| formula | symmetry | case | theory | remark | result | measured |
|---|---|---|---|---|---|---|
| PtSSe | - | 2D sheet, biaxial strain ε∥ = +1% | PW91 | doubtful | ionization potential 6.39 eV | - |
| NaLiCo2O3 | P212121 | - | PBE+U | - | largest spin moment on one atom 2.590 μB | - |
| ordered In0.5Ga0.5Se | - | 2D sheet, biaxial strain ε∥ = +0.75% | DFT-r2SCAN | without LO-TO splitting | highest zone-center phonon 266 cm-1 | - |
| rock-salt chromium nitride | - | - | PET-OMat-S (machine-learned potential) | not the ground state | shear modulus (Hill average) 136.0 GPa; Young's modulus (Hill average) 332.9 GPa; elastic constant C11 453.0 GPa; elastic constant C12 74.48 GPa; elastic constant C44 108.8 GPa; Poisson's ratio (Hill average) 0.224 | Young's modulus = 400 GPa (B1-NaCl); CrN (Fm-3m): C11 = 540 GPa (film, X-ray diffraction strain analysis of a polycrystalline coating), Poisson's ratio = 0.22 (film) |
| lead sulfide (PbS) | - | 2D sheet, in the unit cell of PbSe | DFT-r2SCAN | - | ionization potential 5.05 eV | - |
| Cd2As3I | No. 15 | +4.5% equibiaxial strain in (001), other strain components zero | DFT-PBE | - | electron effective mass 0.29 m_e | - |
| ordered MgGe0.5Sn0.5O3 | No. 146 | - | DFT-r2SCAN | - | calculated smallest direct gap 4.156 eV | - |
| ordered CuGa0.5Al0.5Se2 | No. 82 | - | PET-OMat-S+D3(BJ) (machine-learned potential) | - | volume 21.5 Å³/atom | - |
| ordered CuSn0.5Ge0.5O3 | No. 146 | pressure: 4 GPa | DFT-HSE06 | - | largest spin moment on one atom 0.741 μB | - |
| AlBNAs | No. 187 | - | r2SCAN+D3(BJ) | - | volume 15.7 Å³/atom | - |
| NaSn2As2 | R-3m | +0.5% biaxial strain in the (0001) plane | DFT-PBEsol | - | lattice constant a 4.024 Å; lattice constant c 27.41 Å; density 5.317 g/cm³; mean distance to the nearest neighbour 2.769 Å; shortest distance from As to its first shell of neighbours 2.692 Å; longest distance from As to its first shell of neighbours 2.692 Å | unstrained NaSn2As2 (trigonal layered, SnAs bilayers, R-3m): a = 4.004, c = 27.594 Å (hexagonal setting, powder XRD) |
| TaY2PO8 | No. 8 | - | DFT-PBE | - | volume 11.8 Å³/atom | - |
| gold (Au) | - | - | DFT-PBE | - | bulk modulus 130 GPa | bulk modulus = 173.2 GPa (298 K, isothermal) |
| ordered GaAs0.75P0.25 | No. 215 | in the unit cell of In4As3P | DFT-PBEsol | doubtful: the pseudopotential, basis or grid may have caused an error | lowest optical phonon at the zone centre (negative if imaginary) 134.4 cm⁻¹ | - |
| HfSSe | P3m1 | - | PBE+D3(BJ) | - | volume 22.9 Å³/atom | - |
| DyPtBi | F-43m | -1.5% biaxial strain in the (001) plane | DFT-PBE | doubtful: the cells may be in different spin or electronic states, so their differences needn't come from the stated change | density of states within about 0.2 eV of the Fermi level 2.087 states/eV per atom; mean Fermi velocity 0.770 10⁵ m/s; spin polarisation near the Fermi level -88.88 %; largest spin moment on one atom 4.646 μB; energy relative to the unstrained cell -29.23 meV/atom | - |
| SnVS4 | - | 2D sheet, uniaxial strain of +2% in the sheet plane, transverse to the shortest primitive vector, no Poisson relaxation | DFT-PBEsol | - | magnetic moment 0.11 μB/atom | - |
| TaNb3C4 | Cmmm | +1% biaxial strain in the (001) plane | DFT-PBE | - | volume 11.4 Å³/atom | - |
| K2Sb2Al2O7 | No. 164 | - | DFT-PBEsol | - | volume 17.2 Å³/atom | volume = 17.00 Å³/atom (293 K, diffraction) |
| WGeSiO6 | No. 3 | - | rev-vdW-DF2 | - | lattice constant a 5.385 Å; lattice constant b 4.998 Å; lattice constant c 5.811 Å; density 4.160 g/cm³; mean distance to the nearest neighbour 1.694 Å; β of the conventional cell 103.8 ° | - |
| CrNiS2Br2 | - | 2D sheet | optB86b-vdW | - | magnetic moment 0.46 μB/atom | - |
| lanthanum metaborate (LaB3O6) | No. 5 | - | DFT-HSE06 | - | calculated smallest direct gap 6.939 eV | - |
| SnNb2Ba3O9 | No. 65 | in the unit cell of Ba3Ti2SnO9 | DFT-r2SCAN | - | density of states within about 0.4 eV of the Fermi level 0.207 states/eV per atom | - |
| SeMoO6 | No. 191 | - | PET-OMAD-S (machine-learned potential) | - | volume 13.6 Å³/atom | - |
| Hf3AlC | Pm-3m | - | DFT-PBEsol | - | volume 17.4 Å³/atom | - |
| GeSiP2 | P3m1 | - | PBE+D3(BJ) | doubtful | electron effective mass 0.34 m_e | - |
| Pd3Nb4P8 | No. 115 | - | AM05 | - | density of states within about 0.4 eV of the Fermi level 0.410 states/eV per atom | - |
| willemite-II Si3N4 | I-43d | +1% biaxial strain in the (001) plane | DFT-PBEsol | without LO-TO splitting | highest zone-center phonon 911 cm-1 | unstrained Si3N4 (beta, P63/m): highest zone-centre phonon = 1045 cm⁻¹ (ceramic, 300 K, micro-Raman) |
| ordered Ta0.5Nb0.5C | No. 164 | - | AM05 | - | density of states within about 0.4 eV of the Fermi level 0.327 states/eV per atom | - |
| W3Ti2 | No. 12 | - | MACE-MPA-0 (machine-learned potential) | without LO-TO splitting | highest zone-center phonon 235 cm-1 | - |
| Mn2EuP2 | No. 164 | - | DFT-PBEsol | - | density of states within about 0.2 eV of the Fermi level 0.868 states/eV per atom; spin polarisation near the Fermi level 39.49 %; largest spin moment on one atom 6.400 μB | - |
| In2PSb | P-4m2 | - | DFT-PBEsol | - | bulk modulus 52 GPa | - |